MgCu3H (space group Pm-3m) by r²SCAN -> formation energy 0.08 eV per atom
UNb3 (space group Fm-3m) by r²SCAN -> formation energy 0.11 eV per atom
Lu2HfN3Br (space group R-3m) by r2SCAN+rVV10 -> density 9.98 g/cm³, energy above competing phases 80 meV/atom, cohesive energy 6.52 eV/atom
NaLi2N (space group Fm-3m) by r²SCAN -> magnetic moment 0.00 μB per atom
Na4MoO4(SO4) (space group F222) by an optimally tuned hybrid (PBE-based) -> tuned share of exact exchange at short range 37.8 %, spread of the Wannier function that it's tuned on 2.10 Å²
zinc arsenide (Zn3As2) (space group P-4m2), without spin polarization by HSE -> volume 20.4 Å³ per atom; vs measured: Zn3As2 (Pn-3m): volume = 19.61 Å³/atom (diffraction)
NaNiCo2O6 (space group C2/m), double counting: following, kelvin: 600 by PBEsol+DMFT at 600 K, paramagnetic -> paramagnet's gap by DMFT 0.0 eV, mass enhancement by DMFT 1.9, electronic heat capacity coefficient γ by DMFT, per formula unit 66.7 mJ/(mol K²), paramagnet's largest lasting local moment along one axis by DMFT 0.5 μB, largest instantaneous local moment along one axis by DMFT 1.38 μB
Cr2NbN3 (space group Immm) by r²SCAN -> formation energy -0.91 eV per atom
uranium dinitride (UN2) (space group Pnma) by r²SCAN -> magnetic moment 0.00 μB per atom
NaFePd2 (space group Fm-3m) by r²SCAN -> magnetic moment 0.96 μB per atom
La(CN2)Br (space group P2_1/m) by HSE -> calculated least direct gap 4.70 eV
MgTi2Sn (space group Fm-3m) by r²SCAN -> volume 18.5 Å³ per atom